Calculated properties

- RuCo5Cu2 in P-6m2: v2-sregTM density of states within about 0.2 eV of the Fermi level 0.909 states/eV per atom, spin polarisation near the Fermi level -46.90 %, largest spin moment on one atom 1.707 μB
- Ag2AuSb4 in C2/m, on the lattice of Ag2AuIn4: GGA-PBEsol bulk modulus 106 GPa
- CrPt₃ in I4/mmm, #139, ferromagnetic alignment: r²SCAN volume 14.9 Å³/atom [experiment: CrPt3 (Pm-3m): volume = 14.52 Å³/atom (diffraction)]
- EuCu₂Si₂ in I4/mmm, #139, under 8 GPa pressure: GGA-PBEsol magnetic moment 1.33 μB/atom
- RuCu3Ga5 in I-4m2, at 5 GPa: GGA-PBEsol volume 14.8 Å³/atom
- AuGaS2 in I-42d: HSE (remark: doubtful: two programs disagree under PBEsol) calculated band gap 1.09 eV
- Hf₃GeN in Cmcm, #63: r²SCAN lattice constant a 3.422 Å, lattice constant b 11.03 Å, lattice constant c 8.490 Å, density 12.89 g/cm³, mean distance to the nearest neighbour 2.338 Å, shortest distance from N to its first shell of neighbours 2.211 Å
- Hf₂RuPt₃Si₄ in P4̄m2, #115, under 15 GPa pressure: HSE calculated band gap 0.00 eV
- Mn4C in Pm-3m: r2SCAN+rVV10 density of states within about 0.2 eV of the Fermi level 0.673 states/eV per atom, spin polarisation near the Fermi level -40.66 %, largest spin moment on one atom 3.991 μB
- AuInGeS₄ in I4̄, #82, lattice fixed to that of AgInGeS₄: TASK calculated smallest direct gap 2.062 eV
- MnNiSe2O8 in P-3m1: rev-vdW-DF2+U+SOC (remark: not the ground state) largest spin moment on one atom 4.676 μB, largest orbital moment on one atom, in size 0.198 μB
- La₄SbP₂Te in P2/m, #10, lattice fixed to that of La₄SbP₂Se: HSE elastic Debye temperature 286.5 K
- Fe₂Al₃ in I4/mmm, #139: GGA-PBEsol lowest optical phonon at the zone centre (negative if imaginary) 190.5 cm⁻¹
- HfOs₄Zn₂Ge in P4/mmm, #123: GGA-PBEsol elastic constant C33 332.7 GPa, elastic constant C44 144.2 GPa, Poisson's ratio (Hill average) 0.315, longitudinal speed of sound in a polycrystal 4.842 km/s, transverse speed of sound in a polycrystal 2.514 km/s, elastic Debye temperature 344.8 K
- TiIrCu₄ in F4̄3m, #216, ε_biax = -1.2% in the (001) plane: PET-OMat-S (machine-learned potential) volume 12.6 Å³/atom
- Ti₂Al₅ in R3̄m, #166: MACE-MPA-0 (machine-learned potential) formation energy -0.07 eV/atom
- Rh₅Al₃ in Cmmm, #65, ε_biax = +1% in the (001) plane: SCAN+rVV10 density of states within about 0.2 eV of the Fermi level 0.518 states/eV per atom
- BeHg₃Te₄ in P4̄m2, #115: SevenNet-0 (machine-learned potential) elastic constant C44 13.53 GPa, Poisson's ratio (Hill average) 0.378, longitudinal speed of sound in a polycrystal 2.739 km/s, transverse speed of sound in a polycrystal 1.214 km/s, elastic Debye temperature 127.7 K
- Sr₃MgZr₄O₁₂ in P4̄2m, #111: GGA-PBEsol electron effective mass 1.05 m_e
- LiCaH₃ in Pm3̄m, #221: PBEsol+D3(BJ) elastic constant C44 59.11 GPa, Poisson's ratio (Hill average) 0.082, longitudinal speed of sound in a polycrystal 8.579 km/s, transverse speed of sound in a polycrystal 5.790 km/s, elastic Debye temperature 916.8 K
- Al₆NP₄As in P3m1, #156: BEEF-vdW volume 19.5 Å³/atom
- Li₂ZnSiSe₂Te₂ in C2, #5: GGA-PBEsol volume 25.0 Å³/atom
- Si₇Ge₂Sn₅ in R3m, #160: GFN1-xTB (tight binding) volume 25.9 Å³/atom
- CaSn₂Bi₂ in R3̄m, #166: DFT-LDA formation energy -0.32 eV/atom